rev-vdW-DF2 predicts that TiVC (R3m, rhombohedral) (fixed ZrTiC cell) has an electronic density of states near the Fermi level (within about 0.2 eV) of 1.127 states/eV per atom and an average electron speed at the Fermi level of 2.222 10⁵ m/s.
WC predicts that BiPd (P6_3/mmc, hexagonal) has an electronic density of states near the Fermi level (within about 0.2 eV) of 0.477 states/eV per atom and an average electron speed at the Fermi level of 8.335 10⁵ m/s.
GGA-PBEsol predicts that B2 OsHf has an electronic density of states near the Fermi level (within about 0.2 eV) of 0.180 states/eV per atom, a polycrystalline shear modulus in the Voigt-Reuss-Hill approximation of 124.1 GPa, a Young's modulus (Voigt–Reuss–Hill average) of 317.3 GPa, a C11 of 428.6 GPa, a C12 of 143.7 GPa and a C44 of 113.1 GPa.
In the lab, RuO2 (P42/mnm) shows a plasma energy of 5.22 eV (Drude term of Drude-Lorentz fit, bulk) and a plasma energy of 3.16 eV (in the basal plane, reflectivity). r2SCAN meta-GGA predicts that RuO2 (P42/mnm) has an electronic density of states near the Fermi level (within about 0.2 eV) of 0.485 states/eV per atom, a polarization-averaged intraband plasma energy of 3.453 eV, a bare in-plane plasma frequency ωp,ab of 3.513 eV, a ħω_p,c of 3.329 eV, a directionally averaged resistivity–mean free path product of 13.83 10⁻¹⁶ Ω m² and an ab-plane ρ × λ of 13.41 10⁻¹⁶ Ω m².
Experiment gives LaH2 (Fm-3m) a plasma energy of 3.88 eV (film, ellipsometry). GGA-PBEsol gives fluorite-type LaH2 (Fm-3m) an electronic density of states near the Fermi level (within about 0.2 eV) of 0.318 states/eV per atom, an average electron speed at the Fermi level of 5.070 10⁵ m/s, a polarization-averaged intraband plasma energy of 3.941 eV and a directionally averaged resistivity–mean free path product of 16.75 10⁻¹⁶ Ω m².
PBE+rVV10L predicts that WGeTi (I4mm) has an electronic density of states near the Fermi level (within about 0.2 eV) of 0.464 states/eV per atom, an average electron speed at the Fermi level of 3.331 10⁵ m/s, a polarization-averaged intraband plasma energy of 3.190 eV, a bare in-plane plasma frequency ωp,ab of 2.918 eV, a ħω_p,c of 3.672 eV and a directionally averaged resistivity–mean free path product of 18.88 10⁻¹⁶ Ω m².
r2SCAN meta-GGA predicts that B2 RuHf has an electronic density of states near the Fermi level (within about 0.2 eV) of 0.181 states/eV per atom, an average electron speed at the Fermi level of 7.055 10⁵ m/s, a polarization-averaged intraband plasma energy of 4.181 eV and a directionally averaged resistivity–mean free path product of 23.19 10⁻¹⁶ Ω m².
r2SCAN meta-GGA predicts that WC-type molybdenum phosphide has an electronic density of states near the Fermi level (within about 0.2 eV) of 0.372 states/eV per atom, an average electron speed at the Fermi level of 6.410 10⁵ m/s, a polarization-averaged intraband plasma energy of 5.503 eV, a bare in-plane plasma frequency ωp,ab of 5.190 eV, a ħω_p,c of 6.082 eV and a directionally averaged resistivity–mean free path product of 11.39 10⁻¹⁶ Ω m².
DFT-LDA predicts that AuCd-type PtMo ((010)-plane biaxial strain: +2.25%) has an electronic density of states near the Fermi level (within about 0.2 eV) of 0.693 states/eV per atom, an average electron speed at the Fermi level of 4.092 10⁵ m/s, a strain-induced change in total energy of 28.32 meV atom⁻¹ and a mean in-plane stress σ∥ (positive = tensile) of 14.14 GPa.
r2SCAN+D3(BJ) gives L12 InAg3 (pressure: 2.5 GPa) (remark: doubtful) an electronic density of states near the Fermi level (within about 0.2 eV) of 0.276 states/eV per atom.
GGA-PBEsol gives strontium monosilicide (Cmcm, orthorhombic) (fixed BaSi cell) an electronic density of states near the Fermi level (within about 0.2 eV) of 0.410 states/eV per atom, a polarization-averaged intraband plasma energy of 2.598 eV and a directionally averaged resistivity–mean free path product of 34.04 10⁻¹⁶ Ω m².
r2SCAN meta-GGA predicts that CuRuTa2 (P4mm, tetragonal) has an electronic density of states near the Fermi level (within about 0.2 eV) of 0.422 states/eV per atom, an average electron speed at the Fermi level of 4.232 10⁵ m/s, a polarization-averaged intraband plasma energy of 3.808 eV, a bare in-plane plasma frequency ωp,ab of 4.110 eV, a ħω_p,c of 3.118 eV and a directionally averaged resistivity–mean free path product of 16.22 10⁻¹⁶ Ω m².
BLYP predicts that L12 MgAg3 (remark: doubtful) has an electronic density of states near the Fermi level (within about 0.2 eV) of 0.295 states/eV per atom.
As measured, unstrained Li (Im-3m) has a plasma energy of 6.4 eV (Drude fit to optical data). r2SCAN meta-GGA gives lithium (Im-3m, cubic) ((001)-plane biaxial strain: -0.8%) an electronic density of states near the Fermi level (within about 0.2 eV) of 0.439 states/eV per atom, an average electron speed at the Fermi level of 9.303 10⁵ m/s, a polarization-averaged intraband plasma energy of 6.955 eV, a bare in-plane plasma frequency ωp,ab of 6.962 eV, a ħω_p,c of 6.939 eV and a directionally averaged resistivity–mean free path product of 9.685 10⁻¹⁶ Ω m².
GGA-PBEsol gives YPb3 (Pm-3m) (on the lattice of YIn3) (remark: doubtful) an electronic density of states near the Fermi level (within about 0.2 eV) of 0.477 states/eV per atom and an average electron speed at the Fermi level of 6.610 10⁵ m/s.
GGA-PBEsol predicts that AuAgLi2 (Fm-3m) (on the lattice of AuAgZn2) has an electronic density of states near the Fermi level (within about 0.2 eV) of 0.267 states/eV per atom, an average electron speed at the Fermi level of 9.695 10⁵ m/s, a polycrystalline shear modulus in the Voigt-Reuss-Hill approximation of 11.89 GPa, a Young's modulus (Voigt–Reuss–Hill average) of 32.97 GPa, a C11 of 49.04 GPa and a C12 of 48.11 GPa.
GGA-PBEsol gives CoLiTe2 (R-3m, rhombohedral) an electronic density of states near the Fermi level (within about 0.2 eV) of 0.497 states/eV per atom and an average electron speed at the Fermi level of 2.770 10⁵ m/s.
PBE+SOC predicts that NaCl-type hafnium carbide (pressure: 8 GPa) has an electronic density of states near the Fermi level (within about 0.2 eV) of 0.130 states/eV per atom.
GGA-PBE predicts that PtRuTa2 (I4/mmm, tetragonal) has an electronic density of states near the Fermi level (within about 0.2 eV) of 0.661 states/eV per atom and an average electron speed at the Fermi level of 5.731 10⁵ m/s.
r2SCAN meta-GGA gives MoWTaP3 (P-6, hexagonal) an electronic density of states near the Fermi level (within about 0.2 eV) of 0.301 states/eV per atom.
DFT-LDA predicts that Al5PtW2 (P4/mmm, tetragonal) has an electronic density of states near the Fermi level (within about 0.2 eV) of 0.531 states/eV per atom.
DFT-LDA predicts that AgIr2W (P4/mmm, tetragonal) has an electronic density of states near the Fermi level (within about 0.2 eV) of 0.791 states/eV per atom and an average electron speed at the Fermi level of 5.259 10⁵ m/s.
PW91 predicts that NbCo2Ga (P4/mmm) has an electronic density of states near the Fermi level (within about 0.2 eV) of 0.709 states/eV per atom and an average electron speed at the Fermi level of 3.923 10⁵ m/s.
PBEsol+SOC predicts that gray antimony (Sb) (pressure: 2 GPa) (remark: doubtful) has an electronic density of states near the Fermi level (within about 0.2 eV) of 0.106 states/eV per atom.
GGA-PBEsol predicts that iridium diselenide (P4_2/mnm, tetragonal) has an electronic density of states near the Fermi level (within about 0.2 eV) of 1.098 states/eV per atom.
r2SCAN meta-GGA gives HfMoN (P3m1) an electronic density of states near the Fermi level (within about 0.2 eV) of 0.309 states/eV per atom, an average electron speed at the Fermi level of 5.834 10⁵ m/s, a polycrystalline shear modulus in the Voigt-Reuss-Hill approximation of 127.0 GPa, a Young's modulus (Voigt–Reuss–Hill average) of 323.2 GPa, a C11 of 434.0 GPa and a C12 of 111.2 GPa.
r2SCAN+SOC predicts that HfTi3CN3 (P4mm, tetragonal) has an electronic density of states near the Fermi level (within about 0.2 eV) of 0.347 states/eV per atom.
DFT-LDA predicts that MoSi3C4 (P3m1, trigonal) has an electronic density of states near the Fermi level (within about 0.2 eV) of 0.167 states/eV per atom.
GGA-PBE predicts that hexagonal close-packed zirconium has an electronic density of states near the Fermi level (within about 0.2 eV) of 1.034 states/eV per atom and an average electron speed at the Fermi level of 3.339 10⁵ m/s.
GGA-PBEsol gives L12 ScGa3 (Pm-3m) (-1.5% biaxial strain in the (111) plane) an electronic density of states near the Fermi level (within about 0.2 eV) of 0.425 states/eV per atom, a polarization-averaged intraband plasma energy of 6.859 eV, a bare in-plane plasma frequency ωp,ab of 6.777 eV, a ħω_p,c of 7.022 eV, a directionally averaged resistivity–mean free path product of 9.353 10⁻¹⁶ Ω m² and an ab-plane ρ × λ of 9.582 10⁻¹⁶ Ω m².
GGA-PBE predicts that hexagonal tungsten carbide ((0001)-plane biaxial strain: +2%) has an electronic density of states near the Fermi level (within about 0.2 eV) of 0.163 states/eV per atom, an average electron speed at the Fermi level of 4.936 10⁵ m/s, a polarization-averaged intraband plasma energy of 3.187 eV, a bare in-plane plasma frequency ωp,ab of 3.380 eV, a ħω_p,c of 2.761 eV and a directionally averaged resistivity–mean free path product of 25.26 10⁻¹⁶ Ω m².
GGA-PBEsol gives rocksalt lanthanum monosulfide ((001)-plane biaxial strain: -1%) an electronic density of states near the Fermi level (within about 0.2 eV) of 0.545 states/eV per atom, an average electron speed at the Fermi level of 7.182 10⁵ m/s, a polarization-averaged intraband plasma energy of 5.938 eV, a bare in-plane plasma frequency ωp,ab of 5.978 eV, a ħω_p,c of 5.857 eV and a directionally averaged resistivity–mean free path product of 10.82 10⁻¹⁶ Ω m².